Calculated properties

At the PBEsol level, PdS (P4₂/mmc) shows a GH of 20.14 GPa, a Young's modulus (Voigt–Reuss–Hill average) of 57.11 GPa, a C11 of 156.4 GPa, a C12 of 56.68 GPa, a C13 of 113.7 GPa and a C33 of 249.4 GPa.
Measurements on GaAs (phase not stated) find a band gap of 1.5 eV (single crystal, (110) face, n-type, tunneling gap at clean surface region, scanning tunneling spectroscopy). According to r²SCAN, the SC16 GaAs(1 1 0) surface (slab thickness = 7.3 Å) (remark: doubtful: the cells may differ in a second way, such as a distortion that only some of them made, so their differences needn't come from the stated change) has a calculated VBM–CBM gap of 0.9 eV.
When Ta2O5 (phase not stated) is measured, the electron affinity is 3.3 eV. According to HSEsol, the Ta₂O₅(0 1 0) surface (Pmmn) (slab thickness = 19.7 Å) has a conduction band minimum below the vacuum level of 4.3 eV.
At the SCAN level, Sc₃BiO₆ (R3) shows a calculated VBM–CBM gap of 3.3 eV.
According to PBE+D3(BJ), a two-dimensional (2D) nanosheet of ordered W₀.₅Mo₀.₅S₂ (C2/m) (2 layers thick) has an energy of cleavage of 0.6 J m-2.
According to PBEsol, the (100) surface of beta-Ga2O3 (C2/m) (11.9 Å film) has an IP of 7.1 eV.
According to PBEsol, the CoNiSi₄(1 0 1) surface (P4/mmm) (slab thickness = 12.3 Å) has a γ_surf of 1.5 J m-2.
In the lab, LaC2 (I4/mmm) shows a = 3.934, c = 6.572 Å (diffraction). According to PBE, tetragonal LaC₂ has a lattice parameter a of 3.950 Å and a cell length c of 6.571 Å.
Measurements on InSe (layered, R3m) find an electron affinity of 4.45 eV (few layers). At the PBE+D3(BJ) level, a two-dimensional (2D) nanosheet of epsilon-InSe (2 layers thick) shows a conduction band minimum below the vacuum level of 4.6 eV.
At the SCAN level, Al₅GaP₂As₃Sb (Cm) shows a calculated VBM–CBM gap of 1.2 eV.
At the r²SCAN level, NaMnFeAs₂ (Cmme) shows a mean density of states in a window of roughly ±0.4 eV centred on EF of 0.548 states/eV per atom, a spin polarisation near the Fermi level of -0.17 % and a largest single-site spin moment (m_max) of 2.613 μB.
According to LDA, the MnFeTe₂(101̄0) surface (P3̄m1) (slab thickness = 10.6 Å) has a net magnetization of 1.2 μB/atom.